Calculated properties

* Bh CoPt: EAM (force field) average volume per atom 12.7 Å³ per atom [expt.: CoPt (P4/mmm): volume = 13.34 Å³/atom (diffraction)]
* Cd5ZnS5Se (P2): PET-OMAD-S (machine-learned potential) average volume per atom 24.2 Å³ per atom
* SrSbP (P4/nmm): PBEsol average volume per atom 28.1 Å³ per atom
* Ag2CuSn (Pmm2): vdW-DF-cx average volume per atom 17.3 Å³ per atom